Calculations on Pb2ZrTiO6 (P4/mmm) with DFT (LDA) (remark: doubtful) yield a hole mass (harmonic mean over directions) of 1.628 m_e.

With DFT-PBEsol, we obtain for tetragonal CdMnTe2 (P4/mmm) (remark: not the ground state) a volume of 25.3 Å³ per atom.

With optB86b-vdW, we obtain for L10 PtCo (P4/mmm) (remark: not the ground state; doubtful: the run may have ended in a false, metastable or unconverged electronic or spin state) a density of states within about 0.4 eV of the Fermi level of 1.578 states/eV per atom and a largest spin moment on one atom of 1.524 μB. In experiments on PtCo (P4/mmm), the ordered moment is 1.7 μB (for Co, on a powder).

Calculations on monoclinic CuMn2BiTe4 (Cm) (+4.5% biaxial strain parallel to (010), zero out-of-plane strain) with DFT-PBE yield a mean distance to the nearest neighbour of 2.793 Å, a shortest distance from Bi to its first shell of neighbours of 3.061 Å and a longest distance from Bi to its first shell of neighbours of 3.220 Å.

Calculations on hexagonal Lu3V3C5 (P6_3/mmc) with DFT-PBE yield a largest spin moment on one atom of 0.010 μB.

Calculations on rhombohedral ordered Sc0.5In0.5N (R-3m) (+2% biaxial strain parallel to (0001), zero out-of-plane strain) with DFT-PBEsol yield a mean distance to the nearest neighbour of 2.295 Å, a shortest distance from N to its first shell of neighbours of 2.275 Å and a longest distance from N to its first shell of neighbours of 2.352 Å.

With DFT-PBEsol, we obtain for K4CdP2 (R-3m) (+0.8% uniaxial strain along [11-20]) a volume of 35.2 Å³ per atom.

With DFT-PBEsol, we obtain for Ba2PbTiO6 (P4/mmm) (at 8 GPa) a volume of 13.5 Å³ per atom.

With DFT-PBE, we obtain for LaHg2 (P6/mmm) (-2% biaxial strain in the (0001) plane) a lattice constant a of 4.984 Å, a lattice constant c of 3.713 Å, a density of 11.23 g/cm³, a mean distance to the nearest neighbour of 3.060 Å, a shortest distance from La to its first shell of neighbours of 3.424 Å and a longest distance from La to its first shell of neighbours of 3.713 Å. In experiments on unstrained LaHg2 (AlB2 type, P6/mmm), a = 4.958, c = 3.64 Å.

Calculations on tetragonal WO3 (P4/ncc) with PET-OMat-S (machine-learned potential) (remark: without LO-TO splitting) yield a top optical phonon of 1012 cm⁻¹.

With WC, we obtain for thenardite (Na2SO4) (Fddd) (+1.5% biaxial strain in the (001) plane) an energy relative to the unstrained cell of 1.627 meV/atom and a mean in-plane stress, positive in tension of 1.306 GPa.

With HSE06@PBE, we obtain for CuAu-ordered GaP0.5As0.5 (-1.6% (001) biaxial strain) a computed smallest direct gap of 1.686 eV. As measured, GaP0.5As0.5 (alloy, F-43m) has a smallest direct gap of 2.04 eV (polycrystal, 1e+17 carriers per cm³, 300 K, electroreflectance).

Calculations on InGa3Se3S (P3m1) with r²SCAN+rVV10 yield a computed band gap of 1.13 eV.

With PBE0, we obtain for hexagonal RbBa2PCl2 (P-6m2) (with the lattice vectors of CsBa2PCl2) a computed smallest direct gap of 2.542 eV.

With DFT-PBE, we obtain for tetragonal MoFeCuMg (P4mm) (remark: doubtful: it includes the strain energy of another functional's geometry) an energy of formation of 0.29 eV per atom.

With DFT-PBE, we obtain for hexagonal HfN (P6_3/mmc) (under uniaxial strain of +3.6% in the [0001] direction) (remark: without LO-TO splitting) a top optical phonon of 582 cm⁻¹.

Calculations on orthorhombic tridymite (SiO2) (C222_1) (under uniaxial strain of -0.5% in the [100] direction) with PBE0@PBE yield a computed band gap of 8.11 eV. Experimentally, unstrained SiO2 (phase not stated) has a band gap of 9.0 eV (indirect).

With DFT (LDA), we obtain for Pt4S3Se3Te2 (Pm) (remark: doubtful: it includes the strain energy of another functional's geometry) an energy of formation of -0.42 eV per atom.

Calculations on rhombohedral YGaN2 (R-3m) with PET-OMat-S (machine-learned potential) yield a lowest optical phonon at the zone centre (negative if imaginary) of 76.46 cm⁻¹.

With DFT (LDA), we obtain for fcc Au a density of states within about 0.2 eV of the Fermi level of 0.281 states/eV per atom, a mean Fermi velocity of 13.45 10⁵ m/s, a shear modulus (Hill average) of 25.05 GPa, a Young's modulus (Hill average) of 72.03 GPa, an elastic constant C11 of 211.7 GPa and an elastic constant C12 of 183.9 GPa. In the lab, it shows a shear modulus of 28.5 GPa (polycrystal, hard-drawn), a Young's modulus of 78 GPa (isotropic), a C11 of 186 GPa (single crystal, 298 K, adiabatic) and a C12 of 157 GPa (single crystal, 298 K, adiabatic).

With PET-MAD-S 1.6 (machine-learned potential), we obtain for Ga5AlP6 (Cm) a volume of 20.3 Å³ per atom.

With PET-OMat-S (machine-learned potential), we obtain for orthorhombic La2InAl2Sb (Imm2) a lowest optical phonon at the zone centre (negative if imaginary) of -61.84 cm⁻¹.

Calculations on Co3Fe (P-3m1) (on the lattice of Co3Al) with DFT-PBEsol yield a net moment of 1.86 μB per atom.

With DFT (LDA), we obtain for hexagonal BN a volume of 8.6 Å³ per atom. When it is measured, the volume is 9.04 Å³/atom (diffraction).